According to r2SCAN+D3(BJ), intermetallic Rh₁₄CuAl (P4/mmm, No. 123) has an electronic DOS in a window of about ±0.4 eV centered on the Fermi energy of 1.240 states/eV per atom.
At the DFT (PBEsol) level, Sc2Mo2BC2 (P1) shows an electronic DOS in a window of about ±0.4 eV centered on the Fermi energy of 0.477 states/eV per atom, a frequency of the highest optical mode at Γ in the computed cell of 712.4 cm^-1 and a ΔE_mix vs. C2/m Sc₂Mo₂C₃ and C2/m Sc₂Mo₂B₃ of 20.5 meV per atom.
At the WC level, Au substituting for Pb (site 2 of 2) in Pb2ZrTiO6 (R3m) (1 in 8) shows a net spin magnetisation per cell of 1 Bohr magnetons and a highest spin magnetic moment among all atomic sites of 0.433 Bohr magnetons.
According to HSE06 hybrid DFT, the (0001) facet of lithium zinc silicide Li₂ZnSi (P6₃/mmc, No. 194) (film 8.1 angstroms in thickness) has a workfunction of 2.28 eV.
According to HSE06 hybrid DFT, CsC2N2I3 (Pmmn) has a computed largest spacing between adjacent energy levels near the Fermi level of 4.339 eV and a computed E_LUMO − E_HOMO of 4.339 eV.
At the r2SCAN meta-GGA level, the (10-10) surface of BaIrO3 (P63mc) (14.8 Å film) (remark: doubtful: the cells may differ in a second way, such as a distortion that only some of them made, so their differences needn't come from the stated change) shows an electronic DOS in a window of about ±0.2 eV centered on the Fermi energy of 0.476 states/eV per atom.
At the HSE06 hybrid DFT level, the (010) facet of tantalum nickel phosphide TaNiP (Pnma, No. 62) (film 3.6 angstroms in thickness) shows an electronic DOS in a window of about ±0.2 eV centered on the Fermi energy of 0.192 states/eV per atom.
At the DD-PBE0 level, Li₄TeSeO₈ (P222₁, No. 17) shows a computed electronic band gap of 4.90 eV.
At the MACE-MPA-0 (machine-learned potential) level, the palladium nickel boride PdNi₂B (Cmcm, No. 63) shows a mean atomic volume of 10.6 Å³/atom.
According to DFT (PBEsol), Mo₂Y₂Ge₂C (C2/m, No. 12) has a lowest zone-center optical phonon frequency (negative if imaginary) of 122.9 cm^-1.
According to DFT (PBEsol), the potassium thorium copper sulfide KThCuS₃ (Cmcm, No. 63) has a unit-cell edge length a of 4.031 Å, a cell length b of 13.81 Å and a unit cell dimension c of 10.46 Å. As measured, KThCuS3 (Cmcm) has a = 4.076, b = 13.846, c = 10.528 Å (single crystal, single-crystal X-ray diffraction, on the paper's own axes).
According to WC, C_{Zn} in spinel Ga₂ZnO₄ (Fd3̄m, No. 227) (1-in-4 replacement) (remark: doubtful: it includes the strain energy of another functional's geometry) has an energy of substitution of 6.29 eV.
According to DFT (PBEsol), ordered Cd₀.₈Hg₀.₂S₀.₈Se₀.₂ (R3m, No. 160) has a harmonic average of the effective mass of holes over crystal directions of 0.166 m0.
At the DFT-LDA level, an isolated sheet of titanium chloride TiCl₂ (Fmm2, No. 42) (4 ML) shows a computed electronic band gap of 0.81 eV.
At the HSE06 hybrid DFT level, CaGe2P2 (C2/m) shows a computed electronic band gap of 0.00 eV.
According to MS-B86bl, C_{N} in ZnN₂F₂ (C2/m, No. 12) (1-in-14 replacement) has a net spin magnetisation per cell of 1 Bohr magnetons and a highest spin magnetic moment among all atomic sites of 0.349 Bohr magnetons.
According to rVV10, the indium sulfide InS₂ (C2/m, No. 12) has a modulus of rigidity (Hill average) of 16.60 GPa, a VRH-averaged elastic modulus E of 43.47 GPa and a Voigt-Reuss-Hill Poisson ratio ν_VRH of 0.309.
At the DFT (PBEsol) level, Zr₂HfCN₂ (I4/mmm, No. 139) shows an electronic DOS in a window of about ±0.2 eV centered on the Fermi energy of 0.262 states/eV per atom, a modulus of rigidity (Hill average) of 180.7 GPa, a VRH-averaged elastic modulus E of 441.1 GPa, an elastic modulus C11 of 496.3 GPa, an elastic modulus C12 of 187.8 GPa and an elastic modulus C13 of 111.3 GPa.
At the r2SCAN+rVV10 level, TaW (P-1) shows an electronic DOS in a window of about ±0.4 eV centered on the Fermi energy of 0.688 states/eV per atom.
According to HISS+SOC, Cs5CuBi2 (R-3m) has a computed electronic band gap of 0.81 eV.
At the HSE06 hybrid DFT level, the (101) facet of intermetallic Hf₄CoBi₂ (I4/mcm, No. 140) (film 11.5 angstroms in thickness) shows a computed electronic band gap of 0.00 eV.
At the HSE06 hybrid DFT level, K_{Sr} in AuLaSrSTe₂ (Cmcm, No. 63) (1-in-6 replacement) (remark: doubtful: the cells may differ in a second way, such as a distortion that only some of them made, so their differences needn't come from the stated change) shows a computed largest spacing between adjacent energy levels near the Fermi level of 1.427 eV and a computed E_LUMO − E_HOMO of 0.000 eV.
At the DFT (PBEsol) level, Be substituting for Al (next to 2 N) in Ga3Al2N2As3 (Cm) (1 in 8) shows a computed E_LUMO − E_HOMO of 0.000 eV.
According to PET-MAD-S 1.6 (machine-learned potential), ordered AgTe₀.₅S₀.₅ (Cmc2₁, No. 36) has a lowest zone-center optical phonon frequency (negative if imaginary) of 24.80 cm^-1.
According to r2SCAN meta-GGA, In_{Ge} (site 7 of 9) in Sn₂Ge₉Si (P3m1, No. 156) (1-in-36 replacement) has a unit-cell edge length a of 4.116 Å, a unit cell dimension c of 20.21 Å, a mean dopant–neighbour distance over the 4 closest atoms of 2.579 Å and a lattice volume change on a per-atom basis of 0.501 %.
At the r2SCAN meta-GGA level, P_{C} in FeMnCs₂C₆N₆ (I4/mmm, No. 139) (1-in-12 replacement) (remark: doubtful: it includes the strain energy of another functional's geometry) shows an energy of substitution of 0.80 eV.
According to DFT (PBEsol), Hf2NiGeSi (C2/m) has a mean atomic volume of 15.6 Å³/atom.
According to DFT-LDA, CaGaBSnO₆ (R3, No. 146) has a heat of formation of -2.33 eV per atom.
According to r2SCAN-L, N_{O} in barium indium oxide Ba₃InO (Pm3̄m, No. 221) (dopant: N, 12.5%) has an electronic DOS in a window of about ±0.4 eV centered on the Fermi energy of 0.818 states/eV per atom.
At the DD-r2SCANH level, LN-type TiZnO₃ shows a computed electronic band gap of 4.72 eV. When TiZnO3 (R-3) is measured, the band gap is 3.1 eV.
According to r2SCAN+D3(BJ)-ATM, Hf_{Y} in yttrium copper oxide YCuO₃ (Pnma, No. 62) (1-in-8 replacement) (remark: doubtful: it includes the strain energy of another functional's geometry) has an energy of substitution of -1.04 eV.
At the r2SCAN+D3(BJ) level, Oᵢ× in intermetallic SrPt₂Zn₃ (P6/mmm, No. 191) (36-atom supercell, referenced to the pure elements) (remark: doubtful: it includes the strain energy of another functional's geometry) shows a formation energy E_f of -3.19 eV.